r2SCAN+rVV10 run on hexagonal Pa5SiSb3 (space group #193) finished: volume = 24.6 Å³/atom
r2SCAN+rVV10 run on Ba2HgCd2Bi3 (space group Cmcm) finished: volume = 32.8 Å³/atom
PBEsol run on Ti4AlC2P (space group P-6m2) finished: volume = 13.0 Å³/atom
r2SCAN+rVV10 run on tetragonal LiCu2NbS4 (space group #111) finished: volume = 20.2 Å³/atom
HSE06 run on rock-salt ScAs (space group Fm-3m) finished: volume = 20.4 Å³/atom; vs experiment: volume = 20.39 Å³/atom (diffraction)
HSE06 run on Nb2Pd3Se8 (space group Pbam) finished: volume = 23.7 Å³/atom
r2SCAN+rVV10 run on monoclinic Hg2As3F (space group #15) finished: volume = 23.2 Å³/atom
r2SCAN+rVV10 run on monoclinic CuNb3O8 (space group #14) finished: volume = 11.4 Å³/atom; vs experiment: volume = 11.67 Å³/atom (diffraction)
r2SCAN+rVV10 run on hexagonal RaBa3Ta2O9 (space group #176) finished: volume = 17.6 Å³/atom
r2SCAN run on orthorhombic Tl2BiInS4 (space group #74) finished: volume = 25.5 Å³/atom
r2SCAN run on tetragonal Sc3IF8 (space group #123) finished: volume = 18.7 Å³/atom
r2SCAN run on trigonal Zn2SnAs2 (space group #164) finished: volume = 21.3 Å³/atom
r2SCAN run on Ga2Si4O11 (space group P1) finished: volume = 13.7 Å³/atom
r2SCAN run on orthorhombic BaNiSn2 (space group #63) finished: volume = 26.2 Å³/atom
r2SCAN run on hexagonal ZrTi2O3 (space group #189) finished: volume = 11.0 Å³/atom
r2SCAN+rVV10 run on Cs2LiLaI6 (space group P-3m1) finished: volume = 43.7 Å³/atom
r2SCAN run on orthorhombic Cu7Al2Sn (space group #38) finished: volume = 13.1 Å³/atom
HSE06 run on cubic pyrochlore Y2Ge2O7 finished: volume = 11.0 Å³/atom; vs experiment: Y2Ge2O7 (P41212): volume = 13.02 Å³/atom (diffraction)
r2SCAN run on orthorhombic Ti3MoB2 (space group #38) finished: volume = 12.4 Å³/atom
r2SCAN run on cubic Na6OSBr2 (space group #225) finished: volume = 23.0 Å³/atom
r2SCAN run on hexagonal ScN (space group #194) finished: volume = 11.4 Å³/atom; vs experiment: ScN (Fm-3m): volume = 11.46 Å³/atom (diffraction)
r2SCAN+rVV10 run on Hf2InN (space group P63/mmc) finished: volume = 16.6 Å³/atom
r2SCAN run on tetragonal Hf3Nb4Pt (space group #123) finished: volume = 18.9 Å³/atom
r2SCAN run on rhombohedral TlClO3 (space group #160) finished: volume = 17.1 Å³/atom